{"formula": "W2SSe3", "sg": "P3m1", "case": "neutral S interstitial, 24-atom cell", "xc": "GFN1-xTB (tight binding)", "calculated widest gap near the Fermi level [eV]": 0.752, "calculated gap between filled and empty levels [eV]": 0.752}
{"formula": "GeSi2", "sg": "No. 8", "xc": "HSE06", "calculated widest gap near the Fermi level [eV]": 1.130, "calculated gap between filled and empty levels [eV]": 1.130}
{"formula": "YScInN3", "sg": "Cm", "case": "S substituting for N (site 2 of 6), 1 in 12", "xc": "AM05", "calculated widest gap near the Fermi level [eV]": 0.927, "calculated gap between filled and empty levels [eV]": 0.000}
{"formula": "Bi2Sb2S3Te3", "sg": "No. 8", "case": "neutral bismuth vacancy (VBi) (next to 4 S and 1 Te), 30 atoms per supercell", "xc": "PBE+D3(BJ)", "calculated widest gap near the Fermi level [eV]": 0.567, "calculated gap between filled and empty levels [eV]": 0.000}
{"formula": "ordered Hf0.5Zr0.5S2", "sg": "No. 164", "case": "neutral sulfur vacancy (VS) (site 3 of 4), 36 atoms per supercell", "xc": "LDA", "calculated widest gap near the Fermi level [eV]": 0.597, "calculated gap between filled and empty levels [eV]": 0.000}
{"formula": "HfZr2TiO8", "sg": "C222", "case": "V substituting for Zr, 25% V", "xc": "r²SCAN+rVV10", "calculated widest gap near the Fermi level [eV]": 1.758, "calculated gap between filled and empty levels [eV]": 1.005}
{"formula": "ordered In0.5Al0.5N", "sg": "No. 8", "case": "sulfur on the nitrogen site (SN) (site 6 of 6), site fraction 1/18", "xc": "r²SCAN", "calculated widest gap near the Fermi level [eV]": 1.504, "calculated gap between filled and empty levels [eV]": 0.000, "experiment": "In0.5Al0.5N (alloy, wurtzite, P63mc): optical gap = 2.56 eV (film, sputtered on sapphire, degenerate n-type 10^20-10^21 cm-3, Burstein-Moss shifted)"}
{"formula": "AlGaInAs3", "sg": "No. 44", "case": "neutral gallium antisite on the indium site (GaIn), 30 atoms per supercell", "xc": "HSE06", "calculated widest gap near the Fermi level [eV]": 1.161, "calculated gap between filled and empty levels [eV]": 1.161}
{"formula": "CdI2-type MgBr2", "sg": "No. 164", "case": "tellurium on the bromine site (TeBr), 1-in-18 doping, with -0.5% equibiaxial strain parallel to (0001)", "xc": "HSE06+D3(BJ)", "calculated widest gap near the Fermi level [eV]": 3.145, "calculated gap between filled and empty levels [eV]": 0.907, "net spin moment of the cell [μB]": 1, "largest spin moment on one atom [μB]": 0.440, "experiment": "undoped MgBr2 (P-3m1): band gap = 8.2 eV"}
{"formula": "monoclinic ZrO2", "sg": "P21/c", "xc": "optB88-vdW", "calculated widest gap near the Fermi level [eV]": 3.701, "calculated gap between filled and empty levels [eV]": 3.701, "experiment": "band gap = 5.5 eV"}
{"formula": "zincblende GaN", "case": "silicon on the gallium site (SiGa), site fraction 1/16", "xc": "PBEsol", "calculated widest gap near the Fermi level [eV]": 1.794, "calculated gap between filled and empty levels [eV]": 0.000, "experiment": "undoped GaN (zincblende, F-43m): band gap = 3.23 eV (298 K)"}
{"formula": "ordered Hf0.75Zr0.25O2", "sg": "No. 10", "xc": "PBE", "calculated widest gap near the Fermi level [eV]": 3.861, "calculated gap between filled and empty levels [eV]": 3.861}
{"formula": "LuYSe2F2", "sg": "No. 166", "case": "neutral fluorine vacancy (VF), 24 atoms per supercell", "xc": "optB88-vdW", "calculated widest gap near the Fermi level [eV]": 1.863, "calculated gap between filled and empty levels [eV]": 0.000}
{"formula": "ordered Hf0.75Ti0.25O2", "sg": "No. 121", "case": "neutral titanium antisite on the hafnium site (TiHf) (8-fold site), 24 atoms per supercell", "xc": "PBE", "calculated widest gap near the Fermi level [eV]": 2.387, "calculated gap between filled and empty levels [eV]": 2.387}
{"formula": "TiMg2GeO6", "sg": "No. 146", "case": "nitrogen on the oxygen site (NO) (site 2 of 2), site fraction 1/24", "xc": "PW91", "calculated widest gap near the Fermi level [eV]": 1.741, "calculated gap between filled and empty levels [eV]": 1.100}
{"formula": "Ge2Si3", "sg": "Imm2", "xc": "GFN1-xTB (tight binding)", "calculated widest gap near the Fermi level [eV]": 0.324, "calculated gap between filled and empty levels [eV]": 0.324}